HISS predicts that the (010) facet of BaAu2SnS4 in #23 (film 3.8 angstroms in thickness) has an IP of 6.78 eV. DFT (PBEsol) gives TaMoN2 in #164 a volume per atom of 10.2 Å³ per atom. hybrid DFT (HSE06) gives the (11-20) surface of Fe3Co2Ni in P3m1 (6.1 Å film) (remark: not the ground state; doubtful: it includes the strain energy of another functional's geometry) a surface energy per unit area of 1.53 J m-2. DFT (PBEsol) predicts that Sr3PdSn3Bi2 in P-62m has a softest optical mode frequency at q = 0 (negative if unstable) of 35.27 cm^-1. DFT (r2SCAN) gives the neutral Mo vacancy (VMo) (site 3 of 4) in W11Mo5 in #6 (32-atom simulation cell) a mean outward NN displacement Δr around the defect of -0.018 Å and a maximum atomic displacement in the host lattice of 0.030 Å. DFT (PBEsol) gives Sc2AsSb in #166 a density of states within about 0.4 eV of the Fermi energy of 0.230 states/eV per atom. DFT (r2SCAN) predicts that the (010) facet of UReB4 in #65 (film 9.3 angstroms in thickness) has a surface energy per unit area of 2.78 J m-2. DFT (r2SCAN) gives the (11-20) facet of CsZnInCl6 in #149 (film 6.5 angstroms in thickness) an IP of 7.74 eV. DFT (r2SCAN) gives the neutral C interstitial (C_i) in HfAuAg in #107 (27-atom simulation cell) a density of states within about 0.4 eV of the Fermi energy of 0.407 states/eV per atom. HSE03 gives Hf2Ge in #140 a computed band gap of 0.00 eV. As measured, it has a band gap of 0 eV (metallic, no gap). DFT (r2SCAN) gives MgZr2Al in #123 a density of states within about 0.4 eV of the Fermi energy of 0.728 states/eV per atom. DFT-LDA predicts that U2N2Te in #139 has a ΔHf of -1.38 eV per atom. DFT (r2SCAN) gives the neutral As vacancy (VAs) in SrRh6GeAs3 in #187 (33-atom simulation cell, with respect to the elemental phases) a defect formation energy of 2.86 eV. SevenNet-0 (machine-learned potential) predicts that barite-type TlO4Cl (remark: doubtful: it relaxed to a cell whose proportions differ from the given one's by over 8%) has a ΔHf of -0.31 eV per atom. Experimentally, it has a formation enthalpy of -138 kJ/mol (orthorhombic, 298 K). MACE-MPA-0 (machine-learned potential) predicts that the (10-10) surface of W5Mo3 in R32 (6.1 Å film) has a surface energy per unit area of 3.16 J m-2. hybrid DFT (HSE06) gives W substituting for Mo in UMoC2 in Pnma (25% W) a density of states within about 0.4 eV of the Fermi energy of 0.499 states/eV per atom. DFT (PBEsol) gives the (100) facet of ZrMnPt2 in #139 (film 8.0 angstroms in thickness) a net magnetic moment μ of 0.84 Bohr magnetons per atom. r²SCAN+rVV10 gives the (11-20) facet of CrAlF6 in #148 (film 5.0 angstroms in thickness) a net magnetic moment μ of 0.38 Bohr magnetons per atom. DFT (PBEsol) gives a neutral Fe interstitial (Fe_i) in Na2FeSe2 in #72 (30-atom simulation cell) (remark: not the ground state) a computed energy gap between occupied and unoccupied states of 0.042 eV. MACE-MPA-0 (machine-learned potential) gives La2RhNiB2N2 in P-4m2 an elastic stiffness c44 of 51.79 GPa and a Poisson's ratio from the Hill-averaged bulk and shear moduli of 0.302. DFT (PBEsol) gives a (010) film of TiCoAl4 (about 10 Å thick (on the ordered crystal's own axes), with Pt for the outermost Al) a computed band gap of 0.00 eV. SCAN+rVV10 gives the (11-20) surface of La2GaTe in R-3m (10.8 Å film) (remark: doubtful: it includes the strain energy of another functional's geometry) a surface energy per unit area of 1.00 J m-2. TM gives the (100) facet of ScZrTaO6 in #102 (film 9.6 angstroms in thickness) an EA of 3.97 eV. hybrid DFT (HSE06) gives Zn-site Ag (AgZn) (site 3 of 3) in Ca2Zn4AlGe3 in #115 (site fraction 1/16) a substitution energy of 0.02 eV.